CsAl2Hf2F15 (No. 5) was studied in DFT-r2SCAN, where its volume equals 15 Å3/atom. Within r2SCAN+rVV10, NaZn3GaTeSe4 (No. 19) is found to have a volume of 24 Å3/atom. Within DFT-r2SCAN, Rb2Ba22Si8O39 (P4/m) is found to have a volume of 17 Å3/atom. BaSc8SnSb4Te5 (P2/m) was studied in DFT-r2SCAN, where its volume equals 29 Å3/atom. IrIn20Sb19 (No. 82) was studied in r2SCAN+rVV10, where its volume equals 34 Å3/atom. Zn2Mn3O8 (No. 212) was studied in r2SCAN+U, where its volume equals 11 Å3/atom. Within r2SCAN+rVV10, ZnGa2Cl4 (P21/c) is found to have a volume of 27 Å3/atom. Ti5WO13 (No. 10) was studied in DFT-r2SCAN, where its volume equals 12 Å3/atom. Within r2SCAN+U, nickel dichromate (No. 148) is found to have a volume of 14 Å3/atom. LiAgZnSiO4 (Pc) was studied in DFT-HSE06, where its volume equals 12 Å3/atom. Mg2Zn (No. 70) was studied in DFT-r2SCAN, where its volume equals 19 Å3/atom. CsGaSb4Si2Se12 (No. 9) was studied in r2SCAN+rVV10, where its volume equals 29 Å3/atom. Within HSEsol, TlBaHfTaO6 (No. 216) is found to have a volume of 14 Å3/atom. Within DFT-r2SCAN, Ta2NbC3 (No. 139) is found to have a volume of 11 Å3/atom. PbMgGeS4 (No. 82) was studied in DFT-r2SCAN, where its volume equals 24 Å3/atom. WTeSe (No. 160) was studied in r2SCAN+rVV10, where its volume equals 23 Å3/atom. W3Mo3Te8 (No. 148) was studied in rev-vdW-DF2, where its volume equals 26 Å3/atom. Within DFT-r2SCAN, Sc4Hf3ZrFe16 (No. 35) is found to have a volume of 15 Å3/atom. KLi2AgP2O7 (C2/c) was studied in r2SCAN+rVV10, where its volume equals 13 Å3/atom. Within DFT-r2SCAN, Li5Sr3CuSi3O12 (No. 4) is found to have a volume of 11 Å3/atom. Zn2TlSb2 (No. 108) was studied in r2SCAN+rVV10, where its volume equals 26 Å3/atom. InGa2N3 (No. 36) was studied in DFT-HSE06, where its volume equals 13 Å3/atom. Within DFT-r2SCAN, Li5AlSiSe2 (No. 164) is found to have a volume of 18 Å3/atom. Within r2SCAN+rVV10, Cs10ICl9 (No. 123) is found to have a volume of 35 Å3/atom. Within DFT-r2SCAN, Ta14Te7Se19 (No. 1) is found to have a volume of 23 Å3/atom. ZrTc (No. 221) was studied in DFT-r2SCAN, where its volume equals 18 Å3/atom. Within DFT-r2SCAN, Sr2LaSc4Sb4S3 (No. 139) is found to have a volume of 26 Å3/atom. Within PBE0, LiAgBeSiS4 (I-4) is found to have a volume of 19 Å3/atom. Within DFT-r2SCAN, MnNb3O6 (No. 12) is found to have a volume of 12 Å3/atom. As measured, MnNb3O6 (Immm) has a volume of 11.77 Å³/atom (298 K, diffraction). Within DFT-r2SCAN, Ta3Sb5O16 (No. 2) is found to have a volume of 14 Å3/atom. Within DFT-r2SCAN, Zr15WN16 (No. 187) is found to have a volume of 12 Å3/atom. Nb2Co21C6 (Fm-3m) was studied in DFT-PBEsol, where its volume equals 9 Å3/atom.